{"formula": "tetragonal Li2SrAg2", "sg": "I4/mmm", "xc": "r²SCAN", "volume [Å³/atom]": 23.5}
{"formula": "monoclinic BiSbBr2", "sg": "C2/m", "xc": "r2SCAN+rVV10", "volume [Å³/atom]": 33.8}
{"formula": "cubic Ta6CuGe", "sg": "Pm-3", "xc": "r²SCAN", "volume [Å³/atom]": 16.8}
{"formula": "TbTa2SbO8", "sg": "C2", "xc": "r²SCAN", "volume [Å³/atom]": 12.6}
{"formula": "CaPdCd", "sg": "P-62m", "xc": "r²SCAN", "volume [Å³/atom]": 22.3}
{"formula": "BaCaAs2O7", "sg": "C2", "xc": "r2SCAN+rVV10", "volume [Å³/atom]": 15.8}
{"formula": "ScGa3N4", "sg": "P3m1", "xc": "r²SCAN", "volume [Å³/atom]": 11.6}
{"formula": "trigonal NaPaKr2Cl6", "sg": "P-3m1", "xc": "r2SCAN+rVV10", "volume [Å³/atom]": 33.0}
{"formula": "orthorhombic Cs2SnSb2", "sg": "Ibam", "xc": "r²SCAN", "volume [Å³/atom]": 48.1}
{"formula": "tetragonal Pt2CuGa", "sg": "P4/mmm", "xc": "r²SCAN", "volume [Å³/atom]": 14.0}
{"formula": "triclinic KNaPb2O3", "sg": "P1", "xc": "r²SCAN", "volume [Å³/atom]": 20.1}
{"formula": "SbI3Cl8", "sg": "P-1", "xc": "r2SCAN+D4", "volume [Å³/atom]": 32.1, "expt.": "volume = 31.29 Å³/atom (diffraction)"}
{"formula": "HfTiNi", "sg": "Fmmm", "xc": "r²SCAN", "volume [Å³/atom]": 16.2}
{"formula": "cubic GaSi3P4", "sg": "P4_332", "xc": "r2SCAN+rVV10", "volume [Å³/atom]": 21.1}
{"formula": "cubic Sr3PbS4", "sg": "Pm-3m", "xc": "r²SCAN", "volume [Å³/atom]": 27.3}
{"formula": "ThCuSnSb", "sg": "P4/nmm", "xc": "r²SCAN", "volume [Å³/atom]": 24.1}